At the PET-MAD-S 1.6 (machine-learned potential) level, In4SbAlN6 (space group P3m1) shows a lowest optical phonon frequency at Γ (imaginary shown as negative) of -38.57 1/cm.

At the GGA-PBEsol level, AlGa2InP4 (space group Cm) (+1.5% shear deformation between [010] and [001]) shows an energy difference ΔE with respect to the unstrained lattice of 0.663 meV per atom and a τ of 0.662 GPa.

At the PET-OMat-S (machine-learned potential) level, IrNi3Si4 (space group Pm) shows a volume per atom of 12.8 Å³/atom.

At the LDA level, NiCoFe (space group P3m1) (+2% uniaxial strain parallel to [0001]) shows a magnetic moment per atom of 1.44 μB/atom. Experiment gives unstrained Fe0.333Co0.333Ni0.333 (alloy, Fm-3m) a saturation moment per atom of 1.702 μB (5 K, SQUID magnetometry).

According to GGA-PBE, fcc titanium has an electronic DOS in a window of about ±0.2 eV centered on the Fermi energy of 1.731 states/eV per atom, a mean Fermi velocity ⟨vF⟩ of 3.351 10⁵ m/s, a Hill shear modulus of 37.10 GPa, a Hill Young's modulus EH of 99.99 GPa, a C11 of 133.6 GPa and a C12 of 97.14 GPa. In experiments on Ti (P63/mmc), the shear modulus is 43.8 GPa (293 K) and the Young's modulus is 116 GPa (ultrasonic pulse-echo).

According to GGA-PBEsol, Nb3TaO8 (space group Pmmm) (remark: doubtful: it includes the strain energy of another functional's geometry) has an enthalpy of formation of -2.62 eV per atom.

At the r²SCAN+rVV10 level, NaSb2NbO6 (space group P4mm) (pressurized to 1 GPa) shows an electron band mass of 0.57 m_0.

At the GGA-PBEsol level, a 2D sheet of ReWO6 (remark: doubtful) shows a vacuum work function of 6.72 eV.

According to GGA-PBE, niobium phosphide (space group P6_3/mmc) (initial structure: wurtzite) (remark: doubtful: it includes the strain energy of another functional's geometry) has an enthalpy of formation of -0.57 eV per atom.

According to GGA-PBEsol, ReO3-type tungsten(VI) oxide ((001) in-plane biaxial strain of +1.5%) has an energy difference ΔE with respect to the unstrained lattice of 12.59 meV per atom and an average in-plane stress (tensile positive) of 9.462 GPa.

At the rVV10 level, LiAsO3 (space group R3m) shows a calculated E_gap of 0.35 eV.

At the mBJ level, GaBiLi2O4 (space group P-3m1) shows a calculated E_gap of 2.53 eV.

At the revPBE+D3(BJ) level, a 2D sheet of gold monochloride (constrained to the AuBr lattice) shows an electron band mass of 4.79 m_0.

At the r²SCAN level, PtPdAsI (space group P3m1) shows a calculated E_gap of 0.00 eV.

At the GGA-PBE level, a 2D sheet of MoReO6 (constrained to the WMoO6 lattice) shows a mean nearest-neighbor separation of 1.812 Å, a separation of the outermost nuclei along the surface normal of 6.344 Å and an average nearest-neighbor distance at the 5-coordinate Re site of 1.879 Å.

According to rev-vdW-DF2, TiSnTe4 (space group P-3m1) (pressurized to 4.5 GPa) has an a-axis lattice constant of 3.844 Å, a lattice constant c of 12.48 Å, a calculated density of 7.041 g cm⁻³, a mean nearest-neighbor separation of 2.835 Å, a shortest Te nearest-neighbour distance of 2.760 Å and a maximum first-shell bond length around tellurium of 2.910 Å.

At the CHGNet 0.3.0 (machine-learned potential) level, Y2Sc2AlIn3N8 (space group P2) (+0.75% uniaxial strain along [001]) shows an energy difference ΔE with respect to the unstrained lattice of 0.352 meV per atom and a uniaxial stress (+ tensile, − compressive) of 1.119 GPa.

At the r²SCAN level, Zn2HgCdS4 (space group P3m1) shows a calculated lowest direct band-gap energy E_dir of 1.044 eV.

At the CHGNet 0.3.0 (machine-learned potential) level, GaInSb2 (space group P3m1) ((0001) in-plane biaxial strain of -2%) shows a lowest optical phonon frequency at Γ (imaginary shown as negative) of 19.16 1/cm.

At the GGA-PBEsol level, purple plague (AuAl2) (-0.5% uniaxial strain parallel to [111]) (remark: without LO-TO splitting) shows a maximum zone-center phonon frequency (no LO-TO splitting) of 266 1/cm.

According to GGA-PBE, Mn4TmP2 (space group P4_2/mnm) has an enthalpy of formation of -0.71 eV per atom.

At the GGA-PBE level, Sn3GeO8 (space group P2) (-1% uniaxial strain parallel to [010]) shows an electron band mass of 0.13 m_0.

According to r²SCAN, NbTaC2 (space group P4/mmm) (+1.5% uniaxial strain parallel to [110]) has an a-axis lattice constant of 3.183 Å, a lattice constant c of 4.460 Å, a calculated density of 10.95 g cm⁻³, a mean nearest-neighbor separation of 2.230 Å, a shortest C nearest-neighbour distance of 2.230 Å and a maximum first-shell bond length around carbon of 2.271 Å.

According to HSE06@PBE, In2PBr (space group P-6m2) (at 1 GPa) has a calculated lowest direct band-gap energy E_dir of 0.752 eV.